Computed values

orthorhombic zirconium tin telluride (ZrSnTe<sub>4</sub>) (space group Cmc2<sub>1</sub>, orthorhombic) / HSE06+D3 / net magnetic moment μ: 0.00 μ_B/atom
tetragonal Cd<sub>2</sub>GeSiP<sub>4</sub> (space group I-4, tetragonal) / DFT-HSE06 / net magnetic moment μ: 0.00 μ_B/atom
monoclinic Th<sub>2</sub>C<sub>2</sub>Te (space group C2/c, monoclinic) / DFT-HSE06 / net magnetic moment μ: 0.00 μ_B/atom
trigonal calcium manganese fluoride (CaMn<sub>2</sub>F<sub>6</sub>) (space group P-31m, trigonal) / r2SCAN+rVV10 (remark: the magnetic order is undecided) / net magnetic moment μ: 1.11 μ_B/atom
hexagonal sodium lithium carbonate (NaLiCO<sub>3</sub>) (space group P-62m, hexagonal) / DFT-r2SCAN / net magnetic moment μ: 0.00 μ_B/atom
orthorhombic barium platinum germanide (BaPtGe<sub>2</sub>) (space group Cmcm, orthorhombic) / DFT-r2SCAN / net magnetic moment μ: 0.00 μ_B/atom
D019 YAl3 (space group P63/mmc) / DFT-r2SCAN / net magnetic moment μ: 0.00 μ_B/atom
tetragonal Ag-Al compound Ag<sub>3</sub>Al (space group P4/nmm, tetragonal) / DFT-r2SCAN / net magnetic moment μ: 0.00 μ_B/atom
cubic magnesium nickel antimonide (MgNi<sub>2</sub>Sb) (space group Fm-3m, cubic) / r2SCAN+rVV10 / net magnetic moment μ: 0.00 μ_B/atom
trigonal lead diselenide (PbSe<sub>2</sub>) (space group P-3m1, trigonal) / r2SCAN+rVV10 / net magnetic moment μ: 0.00 μ_B/atom
triclinic yttrium tungsten molybdenum oxide (Y<sub>36</sub>WMo<sub>5</sub>O<sub>72</sub>) (space group P-1, triclinic) / DFT-r2SCAN / net magnetic moment μ: 0.00 μ_B/atom
Pb3O4 (space group Pbam) / DFT-HSE06 / net magnetic moment μ: 0.00 μ_B/atom
monoclinic Sn<sub>7</sub>FeHg<sub>8</sub>Ag<sub>16</sub>Se<sub>8</sub>S<sub>24</sub> (space group Cm, monoclinic) / r2SCAN+rVV10 (remark: the magnetic order is undecided) / net magnetic moment μ: 0.06 μ_B/atom
triclinic RuCd<sub>16</sub>Hg<sub>15</sub>O<sub>16</sub>Se<sub>16</sub> (space group P1, triclinic) / DFT-r2SCAN (remark: the magnetic order is undecided) / net magnetic moment μ: 0.01 μ_B/atom
orthorhombic Sm-Co-Ga compound SmCoGa<sub>2</sub> (space group Cmmm, orthorhombic) / DFT-r2SCAN (remark: 4f moments left out) / net magnetic moment μ: 0.00 μ_B/atom
monoclinic GaY<sub>6</sub>Te<sub>2</sub>S<sub>3</sub> (space group C2/m, monoclinic) / r2SCAN+rVV10 / net magnetic moment μ: 0.00 μ_B/atom
La5Bi3 (space group P63/mcm) / DFT-r2SCAN (remark: the magnetic order is undecided) / net magnetic moment μ: 0.21 μ_B/atom
orthorhombic titanium niobium oxide (Ti<sub>5</sub>Nb<sub>2</sub>O<sub>14</sub>) (space group Cmmm, orthorhombic) / DFT-r2SCAN / net magnetic moment μ: 0.09 μ_B/atom
Er2NBr2 (space group P-3m1) / r2SCAN+rVV10 (remark: 4f moments left out) / net magnetic moment μ: 0.00 μ_B/atom
rhombohedral calcium lanthanum phosphide (Ca<sub>3</sub>LaP<sub>3</sub>) (space group R3c, rhombohedral) / DFT-r2SCAN / net magnetic moment μ: 0.00 μ_B/atom
Al32C16OSe8S7 (space group I-4) / r2SCANh / net magnetic moment μ: 0.00 μ_B/atom
CuAu-type PtNi / DFT-r2SCAN / net magnetic moment μ: 0.65 μ_B/atom; vs measured: Ni0.5Pt0.5 (alloy, Fm-3m): saturation moment per atom 0.22 μB (average moment per atom)
tetragonal Ru-Ir compound RuIr<sub>4</sub> (space group I4/m, tetragonal) / DFT-r2SCAN / net magnetic moment μ: 0.00 μ_B/atom
hexagonal Hf-Ga compound Hf<sub>5</sub>Ga<sub>3</sub> (space group P6<sub>3</sub>/mcm, hexagonal) / DFT-r2SCAN (remark: the magnetic order is undecided) / net magnetic moment μ: 0.10 μ_B/atom